Simulation summary

## CsRbCaBr4 (I4mm, #107)
r²SCANh results
theoretical band-gap energy: 5.5 eV

## TaW2Nb (Pm, #6)
r²SCAN+SOC results
atomic volume: 17 Å³ per atom

## La2Co5NiCu4 (Cmmm, #65)
HSE06 results
remark: doubtful: the average over energy may be far from the value at the Fermi level itself, and can even change the other way
density of states N(E) averaged over approximately EF ± 0.4 eV: 0.289 states/eV per atom

## BeHg2ZnTe4 (Pmm2, #25)
r2SCAN results
crystal density: 6.787 g/cm^3
mean nearest-neighbour distance: 2.608 Å
unit-cell edge length a: 4.373 Å
unit-cell parameter b: 8.741 Å
c-axis length: 6.310 Å
average distance from the Be site to its 4 nearest neighbors: 2.504 Å

## CuSiAsO (R3m, #160)
AFQMC results
atomisation energy per atom: 4.278 eV/atom

## PbHgS2 (P3m1, #156)
HSE06 results
ΔHf: -0.3 eV/atom

## PtNiCu2Al4 (Pmmm, #47)
HISS results
density of states N(E) averaged over approximately EF ± 0.2 eV: 0.178 states/eV per atom

## CaFeCoP2 (I-4m2)
HSE12s results
atomic volume: 13 Å³ per atom

## Al3InP3As (Pmm2, #25)
PBEsol results
atomic volume: 22 Å³ per atom

## Sr2Zn2GeSn (P-6m2, #187), on the lattice of Ba2Zn2GeSn
r2SCAN results
remark: doubtful
phonon contribution to the basal-plane electrical resistivity at 300 K: 81.61 uOhm cm
phonon-limited electrical resistivity ρc at 300 K: 310.9 uOhm cm
electron-phonon mass enhancement parameter λ: 0.324
electron mean free path (EMFP) at 300 K: 5.516 nm

## MoNi2 (P6/mmm, #191)
LDA results
density of states N(E) averaged over approximately EF ± 0.2 eV: 0.847 states/eV per atom
⟨vF⟩: 4.107 10⁵ m/s

## Pb2CdSnS4 (R3m)
PBEsol results
remark: without LO-TO splitting
highest Γ-point phonon frequency: 240 cm^-1

## FeAl (iron monoaluminide) (Pm-3m, #221)
mTASK results
net magnetic moment μ: 1.1 μB per atom

## Ge3C (Imm2, #44)
PBEsol results
ΔHf: 0.6 eV/atom

## Rb4IBr3F4 (Amm2)
HISS results
theoretical band-gap energy: 3.9 eV

## HfGeO4 (hafnium germanate) (P-42_1m, #113)
PBEsol results
atomic volume: 11 Å³ per atom
measured: HfGeO4 (I41/a): volume 10.34 Å³/atom (diffraction)

## beta-cristobalite SiO2 (I-42d), +1.5% biaxial strain in the (110) plane
HSE06 results
remark: without LO-TO splitting
highest Γ-point phonon frequency: 1160 cm^-1
measured: unstrained SiO2 (rutile (stishovite), P42/mnm): highest zone-centre phonon 967 cm⁻¹ (Raman scattering)

## Ba2AuCu2 (R-3m, #166)
r2SCAN results
crystal density: 6.035 g/cm^3
mean nearest-neighbour distance: 2.788 Å
unit-cell edge length a: 4.457 Å
c-axis length: 28.73 Å
average distance from the Au site to its 6 nearest neighbors: 2.616 Å

## MgBeZn2Te4 (R3m, #160)
HSE06 results
lowest zone-centre optic mode frequency (negative when imaginary): 34.26 cm^-1

## GaAl3As4 (P-43m, #215), +3% biaxial strain in the (001) plane
PBEsol results
ΔE vs. the undeformed cell: 13.00 meV atom⁻¹
mean biaxial stress (tension positive): 2.945 GPa

## Ta2Ru3IrAl2 (P4mm, #99)
MACE-MPA-0 (machine-learned potential) results
atomic volume: 15 Å³ per atom

## Nb2Mn3Ge (R-3m, #166)
LDA results
remark: doubtful: it includes the strain energy of another functional's geometry
ΔHf: -0.2 eV/atom

## AgAl3As2Te2 (P-4m2, #115)
LDA results
atomic volume: 26 Å³ per atom

## InGaP2 (P3m1, #156)
PET-OMAD-S (machine-learned potential) results
atomic volume: 23 Å³ per atom